- RuAl2 [Fm-3m]: LDA near-Fermi-level density of states (DOS, window half-width ≈ 0.2 eV) 0.403 states/eV per atom, mean carrier speed at the Fermi energy 7.752 10⁵ m/s, VRH shear modulus G 42.47 GPa, Young's modulus (Voigt–Reuss–Hill average) 115.4 GPa, C11 197.4 GPa, C12 105.4 GPa
- BaScGeF [P4/nmm], on the lattice of BaScSiF: SevenNet-0 (machine-learned potential) C44 29.66 GPa, Poisson's ratio from the Hill-averaged bulk and shear moduli 0.345, longitudinal wave speed cL in a polycrystal 4.314 km/s, shear sound speed (polycrystalline) 2.098 km/s, elastic-constant Debye temperature TD 241.1 K
- TbPtC2 [Amm2], +2% uniaxial strain along [100], other dimensions held: PET-OMat-S (machine-learned potential) strain energy 2.870 meV/atom, axial stress under uniaxial loading (tensile positive) 3.210 GPa
- Hf2Ir2Co2SnAl [P-4m2]: PBEsol average volume per atom 15.3 Å³/atom
- SnTeS4 [P-1], P-1 order with 50% unlike pairs: PBE0 calculated bandgap energy 2.40 eV
- LiAgB2S4 [I-4], +1.12% shear strain between [110] and [001]: r2SCAN (remark: doubtful) hole effective mass (harmonic mean over directions) 1.072 m_e
- strontium titanium trioxide [Amm2], on the lattice of BaTiO3: r2SCAN hole effective mass (harmonic mean over directions) 1.343 m_e
- ordered ZnSn0.5Si0.5O3 [R3]: vdW-DF formation energy per atom -1.79 eV per atom
- HfZr5GaSb2 [Amm2]: r2SCAN+SOC average volume per atom 21.8 Å³/atom
- barium zinc oxide [P3121]: r2SCAN calculated direct gap Eg,dir 2.874 eV
- PtNiAl2 [Fm-3m]: LDA average volume per atom 12.8 Å³/atom
- TiRu3 [Pm-3m]: RPA@r2SCAN formation energy per atom -0.18 eV per atom
- TaMo3S5Te3 [Pm]: rev-vdW-DF2 near-Fermi-level density of states (DOS, window half-width ≈ 0.4 eV) 0.362 states/eV per atom
- bcc Ar [Im-3m]: HSE06+BSE binding energy of the lowest zero-momentum exciton 2.479 eV, spectral position of the lowest-energy bright exciton 7.707 eV, index of refraction at 589 nm (excitons included) 1.396; vs experiment: Ar (Fm-3m): exciton binding = 2.06 eV (by optical transmission); Ar (solid, Fm-3m): refractive index = 1.291 (at 589 nm, 20 K)
- PbNb6S16 [Amm2], at 2 GPa: PBEsol average volume per atom 21.2 Å³/atom
- ZrNb2Pt [Ama2], at 6 GPa: r2SCAN lattice parameter a 5.196 angstrom, lattice parameter b 7.377 angstrom, cell parameter along the c axis 7.349 angstrom, theoretical density 11.13 g/cm³, mean nearest-neighbour distance 2.665 angstrom, shortest center-to-vertex distance in the Zr coordination polyhedron 2.583 angstrom
- epsilon-elemental iron: r2SCAN average volume per atom 9.9 Å³/atom; vs experiment: Fe (Im-3m): volume = 11.78 Å³/atom (298 K, diffraction)
- C10H16O5 [P1], at 0.5 GPa: rVV10 calculated direct gap Eg,dir 5.389 eV
- alpha-stannous selenide, +1.2% shear strain between [100] and [010]: GAM calculated direct gap Eg,dir 0.936 eV; vs experiment: unstrained SnSe (orthorhombic, Pnma): smallest direct gap = 1.2 eV (300 K)
- Ti2SnPtS8 [P3m1]: HLE16 electron band mass 1.31 m_e
- Ti2SnSe6 [P-31m], at 1 GPa: r2SCAN+D3(BJ) average volume per atom 22.8 Å³/atom
- Tl3NaS2 [P-4m2]: HSE06 calculated bandgap energy 0.00 eV
- Nd2MnReSn2 [P-4m2], at 1.5 GPa: PBEsol (remark: doubtful) magnetization M 1.58 Bohr magnetons per atom
- Ta2NiMo6 [C2/m]: PET-OMat-S (machine-learned potential) formation energy per atom 0.03 eV per atom
- Mg3Y2Co2 [C2/m], +3% biaxial strain in the (010) plane: PBEsol near-Fermi-level density of states (DOS, window half-width ≈ 0.2 eV) 0.803 states/eV per atom, strain energy 5.619 meV/atom, direction-averaged in-plane stress σip (positive for tension) 1.385 GPa
- ordered Ga0.6Al0.4P0.8Sb0.2 [Imm2], +4.5% biaxial strain in the (001) plane, other dimensions held: PET-OMAD-S (machine-learned potential) strain energy 40.36 meV/atom, direction-averaged in-plane stress σip (positive for tension) 5.997 GPa
- MoNi2Zn [P4/mmm]: r2SCAN average volume per atom 12.3 Å³/atom
- C6Br3F3 [C2/c]: LDA electron band mass 0.85 m_e
- InScCl6 [C2]: rev-vdW-DF2 (remark: without LO-TO splitting) highest-frequency Γ mode without LO–TO splitting 315 cm⁻¹
- PtPdHgIn [Pmmm], at 12 GPa: SevenNet-l3i5 (machine-learned potential) average volume per atom 16.8 Å³/atom
- PdAu [R-3m]: WC (remark: doubtful: the k-mesh, or the interpolation on it, may be too coarse) near-Fermi-level density of states (DOS, window half-width ≈ 0.4 eV) 0.914 states/eV per atom
- SnSTe [Pm], Pm order with 63% unlike pairs: r2SCAN+rVV10 (remark: doubtful: a label or description may not fit the structure that was computed) near-Fermi-level density of states (DOS, window half-width ≈ 0.4 eV) 0.169 states/eV per atom, relative energy vs. Aem2 ordering -59.90 meV/atom